First-principles data

Q: What does DFT (PBEsol) give for Ruddlesden-Popper ZrBa2O4 (I4/mmm, no. 139)?
A: The cell volume per atom is 16.6 Å³ per atom.
As measured, it has a volume of 17.16 Å³/atom (diffraction).

Task: estimate the DFT (PBEsol) result for ordered Hf0.5Ti0.5Si2 (C2/m, no. 12).
Answer: density of states N(E) averaged over approximately E_F ± 0.2 eV 0.519 states/eV per atom, Drude ħω_p (rms average over x, y and z) 5.894 eV and mean ρ_0 × λ over crystal directions 9.751 10⁻¹⁶ Ω m²

Q: What does HSE06 hybrid DFT give for NaZr2BiTe2 (R-3m) (at 3 GPa)?
A: The lowest q = 0 optical phonon frequency ν_opt (minus sign if imaginary) is 78.48 cm^-1.

Task: estimate the DFT (PBEsol) result for Lu3LaN2Se2F2 (Cm, no. 8).
Answer: directionally averaged hole effective mass (harmonic mean) 0.689 mₑ, modulus of rigidity (Hill average) 36.16 GPa, Hill Young's modulus E_H 92.85 GPa, highest Γ-point phonon frequency of the simulation cell 590.3 cm^-1, mixing enthalpy with respect to C2/m La2NSeF and C2/m Lu2NSeF 44.46 meV per atom and Poisson's ratio (Voigt–Reuss–Hill average) 0.284

Task: estimate the MACE-MPA-0 (machine-learned potential) result for AgRh5 (P4/mmm, no. 123) (at 4 GPa).
Answer: cell volume per atom 14.5 Å³ per atom

Q: What does DFT (PBEsol) give for Hg2Cd3S4Te (Imm2, no. 44) (+1.5% biaxial strain in the (100) plane) (remark: without LO-TO splitting)?
A: The ω_max(Γ) is 264 cm^-1.

Task: estimate the HSE06 hybrid DFT result for Ti2YN3 (I4/mmm, no. 139) (at 1.5 GPa).
Answer: computed energy band gap 0.00 eV

Task: estimate the DFT (PBEsol) result for KAuC2 (P4/mmm).
Answer: direction-averaged optical dielectric constant 4.287, directionally averaged long-wavelength refractive index 2.071 and double refraction (n_e − n_o) 0.962